When Ga4NP2As (Cm) is calculated with GFN1-xTB (tight binding), the mean atomic volume is 20.2 Å^3/atom. When CSi7 (Cm) is calculated with GFN1-xTB (tight binding), the mean atomic volume is 18.9 Å^3/atom. When Y2LuLaO6 (Pm) (+1% [100] uniaxial strain) is calculated with r2SCAN+rVV10+SOC, the mean atomic volume is 14.0 Å^3/atom. When WLaN2 (P4/mmm) is calculated with vdW-DF-C09, the mean atomic volume is 14.1 Å^3/atom. We ran SOGGA on SrTiO3 (strontium titanate) (R-3) and found that its mean atomic volume is 13.0 Å^3/atom. Measurements on SrTiO3 (Pm-3m) find a volume of 11.85 Å³/atom (diffraction). When TaSi4C5 (P3m1) is calculated with MACE-MPA-0 (machine-learned potential), the mean atomic volume is 11.3 Å^3/atom. When Ta4Ti (R-3m) ((0001) plane strained biaxially by -3.6%) is calculated with HSE06, the mean atomic volume is 17.2 Å^3/atom. When Cd4STe3 (P3m1) is calculated with r2SCAN, the mean atomic volume is 32.7 Å^3/atom. We ran PET-OMat-S (machine-learned potential) on MoSi2C3 (P3m1) and found that its mean atomic volume is 11.2 Å^3/atom. When BaCaAg2Sn2 (Imm2) is calculated with r2SCAN+SOC, the mean atomic volume is 27.6 Å^3/atom. We ran r2SCAN on PbZn3Se2Te2 (Amm2) and found that its mean atomic volume is 28.2 Å^3/atom. When SnSrTeO6 (P312) is calculated with PBEsol, the mean atomic volume is 14.6 Å^3/atom. We ran r2SCAN on Ti4RhAu (P4/mmm) and found that its mean atomic volume is 16.1 Å^3/atom. When BaLaAuS3 (Cmcm) is calculated with r2SCAN, the mean atomic volume is 26.1 Å^3/atom. When Cd3Zn3SeTe5 (P3m1) is calculated with r2SCAN+D4+SOC, the mean atomic volume is 30.4 Å^3/atom. We ran SOGGA on MnMgP (P4/nmm) and found that its mean atomic volume is 14.0 Å^3/atom. When Ni2SrAs2 (I4/mmm) ((100) plane strained biaxially by +3%) is calculated with HSE06, the mean atomic volume is 18.3 Å^3/atom. When antiperovskite La3InN (Pm-3m) is calculated with r2SCAN, the mean atomic volume is 27.1 Å^3/atom. In experiments on it, the volume is 26.96 Å³/atom (diffraction). When InCsO2 (R3m) is calculated with PET-OMAD-S+D3(BJ) (machine-learned potential), the mean atomic volume is 16.3 Å^3/atom. We ran r2SCAN on Na2CsP (Pmmn) and found that its mean atomic volume is 32.0 Å^3/atom. We ran r2SCAN on Rh6Li3Si2Ge (Immm) and found that its mean atomic volume is 12.1 Å^3/atom. We ran rVV10 on W3Te2S4 (P1) and found that its mean atomic volume is 21.5 Å^3/atom. We ran TM on MgHg3S4 (P-43m) and found that its mean atomic volume is 25.0 Å^3/atom. When Ir2Ti2La (Fmmm) is calculated with r2SCAN, the mean atomic volume is 20.0 Å^3/atom.